First-principles data

| Formula | Symmetry | Case | Functional | Result | lab value |
|---|---|---|---|---|---|
| GaBr2I | C2/m | at 2 GPa | HSE06+D3 | length of lattice vector a 12.14 Å; b-axis lattice constant 7.269 Å; lattice parameter c 7.268 Å; mass per unit volume 4.471 g/cm^3; avg. NN distance rNN 2.359 Å; shortest Br nearest-neighbour distance 2.263 Å | - |
| SrNiCuZn | R3m | - | DFT-r2SCAN | length of lattice vector a 4.185 Å; lattice parameter c 15.72 Å; mass per unit volume 5.750 g/cm^3; avg. NN distance rNN 2.560 Å | - |
| δ-MoN | P63mc | - | DFT-PBEsol | length of lattice vector a 5.684 Å; lattice parameter c 5.620 Å; mass per unit volume 9.289 g/cm^3; avg. NN distance rNN 2.131 Å | a = 5.725, c = 5.608 Å (hexagonal, superstructure cell with doubled axes); MoN (hexagonal): density = 9.2 g/cm³ (298 K) |
| ordered Mg0.5Cd0.5Se | R3m | uniaxial strain ε = -2.4% along [0001] | DFT-HSE06 | length of lattice vector a 4.309 Å; lattice parameter c 20.41 Å; mass per unit volume 4.475 g/cm^3; avg. NN distance rNN 2.583 Å; shortest Cd nearest-neighbour distance 2.641 Å; longest center-to-vertex distance in the Cd coordination polyhedron 2.644 Å | - |
| ZnWO4 | P2/c | - | DFT-HSE06 | length of lattice vector a 4.697 Å; b-axis lattice constant 5.748 Å; lattice parameter c 4.909 Å; mass per unit volume 7.849 g/cm^3; avg. NN distance rNN 1.862 Å; lattice angle β of the conventional cell 90.79 degrees | a = 4.68, b = 5.712, c = 4.933 Å (wolframite, powder x-ray diffraction, on the paper's own axes), density = 7.8 g/cm³ (experimental density) |
| ScGe2TaO8 | I-4m2 | - | DFT-r2SCAN | length of lattice vector a 6.572 Å; lattice parameter c 6.209 Å; mass per unit volume 6.182 g/cm^3; avg. NN distance rNN 1.795 Å | - |
| In3AlSb2As2 | C2 | pressure: 2 GPa | DFT-HSE06 | length of lattice vector a 13.67 Å; b-axis lattice constant 6.160 Å; lattice parameter c 6.153 Å; mass per unit volume 5.468 g/cm^3; avg. NN distance rNN 2.566 Å; shortest As nearest-neighbour distance 2.454 Å | - |
| MoOBr2I2 | C2/m | +0.75% equibiaxial strain in (001) | r²SCAN+rVV10 | length of lattice vector a 13.25 Å; b-axis lattice constant 3.775 Å; lattice parameter c 9.174 Å; mass per unit volume 5.175 g/cm^3; avg. NN distance rNN 2.359 Å; shortest I nearest-neighbour distance 2.712 Å | - |
| Ag2Ga2SeTe3 | C2 | - | DFT-r2SCAN | length of lattice vector a 13.29 Å; b-axis lattice constant 6.320 Å; lattice parameter c 6.239 Å; mass per unit volume 5.812 g/cm^3; avg. NN distance rNN 2.573 Å; lattice angle β of the conventional cell 117.0 degrees | - |
| In4GaAl3Sb8 | P-4m2 | - | DFT-r2SCAN | length of lattice vector a 4.494 Å; lattice parameter c 25.43 Å; mass per unit volume 5.120 g/cm^3; avg. NN distance rNN 2.722 Å | - |
| Sr2SnO4 | P21/m | pressure: 4 GPa | DFT-r2SCAN | length of lattice vector a 6.040 Å; b-axis lattice constant 5.921 Å; lattice parameter c 6.888 Å; mass per unit volume 5.124 g/cm^3; avg. NN distance rNN 2.077 Å; avg. NN distance at the Sn site (4 neighbors) 1.948 Å | - |
| TlSbF6 | C2/m | - | DFT-PBEsol | length of lattice vector a 8.229 Å; b-axis lattice constant 7.055 Å; lattice parameter c 5.789 Å; mass per unit volume 4.729 g/cm^3; avg. NN distance rNN 2.020 Å; lattice angle β of the conventional cell 113.1 degrees | - |
| Be2PN3 | Cmc21 | pressure: 5 GPa | DFT-r2SCAN | length of lattice vector a 8.368 Å; b-axis lattice constant 4.838 Å; lattice parameter c 4.535 Å; mass per unit volume 3.293 g/cm^3; avg. NN distance rNN 1.651 Å; shortest P nearest-neighbour distance 1.601 Å | Be2PN3 (Cmc21): a = 8.461, b = 4.878, c = 4.569 Å (powder X-ray diffraction, on the paper's own axes) |
| SrNiF6 | R-3m | pressure: 16 GPa | DFT-HSE06 | length of lattice vector a 6.743 Å; lattice parameter c 6.377 Å; mass per unit volume 5.165 g/cm^3; avg. NN distance rNN 1.831 Å; shortest Ni nearest-neighbour distance 1.735 Å; longest center-to-vertex distance in the Ni coordination polyhedron 1.735 Å | SrNiF6 (R-3m) at ambient pressure: a = 7.074, c = 6.656 Å (diffraction) |
| beta-AuSe | - | uniaxial strain ε = +0.5% along [001] | r²SCAN+D3(BJ) | length of lattice vector a 8.324 Å; b-axis lattice constant 3.683 Å; lattice parameter c 6.386 Å; mass per unit volume 9.729 g/cm^3; avg. NN distance rNN 2.446 Å; shortest Se nearest-neighbour distance 2.429 Å | AuSe (C2/m): a = 8.363 Å (powder X-ray diffraction, on the paper's own axes) |
| Cd4SSeTe2 | I-42m | - | DFT-HSE06 | length of lattice vector a 6.296 Å; lattice parameter c 12.54 Å; mass per unit volume 5.449 g/cm^3; avg. NN distance rNN 2.656 Å; mean Cd–neighbor distance (4 nearest neighbors) 2.726 Å | - |
| Ba4SSe3 | Pmmm | - | DFT-r2SCAN | length of lattice vector a 4.659 Å; b-axis lattice constant 6.597 Å; lattice parameter c 9.325 Å; mass per unit volume 4.741 g/cm^3; avg. NN distance rNN 3.275 Å | - |
| B2 RbH | - | - | DFT-HSE06 | length of lattice vector a 3.595 Å; mass per unit volume 3.092 g/cm^3; avg. NN distance rNN 3.113 Å | RbH (rock-salt, Fm-3m): density = 2.59 g/cm³ |
| Ga3AlN3P | R3m | +2% equibiaxial strain in (0001) | DFT-r2SCAN | length of lattice vector a 6.798 Å; lattice parameter c 8.157 Å; mass per unit volume 4.717 g/cm^3; avg. NN distance rNN 2.016 Å; shortest Ga nearest-neighbour distance 2.017 Å; longest center-to-vertex distance in the Ga coordination polyhedron 2.230 Å | - |
| Sn2Te3 | R-3m | - | r²SCAN+rVV10 | length of lattice vector a 4.226 Å; lattice parameter c 30.79 Å; mass per unit volume 6.488 g/cm^3; avg. NN distance rNN 2.990 Å | - |
| ZrMoN | P4/nmm | pressure: 8 GPa | DFT-r2SCAN | length of lattice vector a 3.185 Å; lattice parameter c 7.727 Å; mass per unit volume 8.521 g/cm^3; avg. NN distance rNN 2.199 Å; shortest N nearest-neighbour distance 2.174 Å; longest center-to-vertex distance in the N coordination polyhedron 2.259 Å | - |
| BaB2SnO6 | R-3 | -1.5% biaxial strain in the (0001) plane | DFT-r2SCAN | length of lattice vector a 4.964 Å; lattice parameter c 18.03 Å; mass per unit volume 4.838 g/cm^3; avg. NN distance rNN 1.573 Å; shortest Sn nearest-neighbour distance 2.046 Å; longest center-to-vertex distance in the Sn coordination polyhedron 2.046 Å | - |
| LaAuSi | P63/mmc | - | DFT-r2SCAN | length of lattice vector a 4.371 Å; lattice parameter c 8.485 Å; mass per unit volume 8.608 g/cm^3; avg. NN distance rNN 2.782 Å | - |
| ZnPS3 | R-3 | - | HSE06+D3 | length of lattice vector a 5.942 Å; lattice parameter c 19.69 Å; mass per unit volume 3.187 g/cm^3; avg. NN distance rNN 2.124 Å; mean nearest-neighbor distance dNN(S) 2.017 Å | ZnPS3 (monoclinic, C2/m): density = 3.24 g/cm³ (calculated from lattice parameters, X-ray) |
| MnFe2Ni | R-3m | - | DFT-r2SCAN | length of lattice vector a 2.606 Å; lattice parameter c 24.94 Å; mass per unit volume 7.654 g/cm^3; avg. NN distance rNN 2.530 Å | - |
| Na2PbHgCl6 | R3 | - | DFT-r2SCAN | length of lattice vector a 7.023 Å; lattice parameter c 18.93 Å; mass per unit volume 4.105 g/cm^3; avg. NN distance rNN 2.715 Å; shortest Pb nearest-neighbour distance 2.833 Å; longest center-to-vertex distance in the Pb coordination polyhedron 2.968 Å | - |
| Si9C | R3m | - | DFT-r2SCAN | length of lattice vector a 3.712 Å; lattice parameter c 45.78 Å; mass per unit volume 2.414 g/cm^3; avg. NN distance rNN 2.217 Å | - |
| Ag2TlBiCl6 | R3 | +1% biaxial strain in the (0001) plane | DFT-r2SCAN | length of lattice vector a 7.227 Å; lattice parameter c 18.89 Å; mass per unit volume 4.907 g/cm^3; avg. NN distance rNN 2.730 Å; shortest Cl nearest-neighbour distance 2.666 Å; longest center-to-vertex distance in the Cl coordination polyhedron 3.161 Å | - |
| black orthorhombic CsPbI3 | - | uniaxial strain ε = -0.8% along [100] | DFT-HSE06 | length of lattice vector a 10.74 Å; b-axis lattice constant 4.871 Å; lattice parameter c 18.12 Å; mass per unit volume 5.052 g/cm^3; avg. NN distance rNN 3.339 Å; shortest Cs nearest-neighbour distance 3.957 Å | CsPbI3 (Pnma): a = 10.455, b = 4.801, c = 17.773 Å (powder X-ray diffraction, on the paper's own axes) |
| RbLiGeF6 | P312 | - | DFT-r2SCAN | length of lattice vector a 5.132 Å; lattice parameter c 6.080 Å; mass per unit volume 3.341 g/cm^3; avg. NN distance rNN 1.940 Å; shortest Li nearest-neighbour distance 2.030 Å; longest center-to-vertex distance in the Li coordination polyhedron 2.030 Å | - |
| ordered PbS0.5Se0.5 | I41/amd | pressure: 3 GPa | DFT-HSE06 | length of lattice vector a 5.974 Å; lattice parameter c 11.94 Å; mass per unit volume 8.190 g/cm^3; avg. NN distance rNN 2.933 Å; shortest S nearest-neighbour distance 2.915 Å; longest center-to-vertex distance in the S coordination polyhedron 2.988 Å | - |
| HfTiPd2W2 | Imm2 | +1.5% uniaxial strain along [010] | DFT-r2SCAN | length of lattice vector a 5.039 Å; b-axis lattice constant 5.283 Å; lattice parameter c 7.727 Å; mass per unit volume 13.03 g/cm^3; avg. NN distance rNN 2.694 Å; shortest Hf nearest-neighbour distance 3.020 Å | - |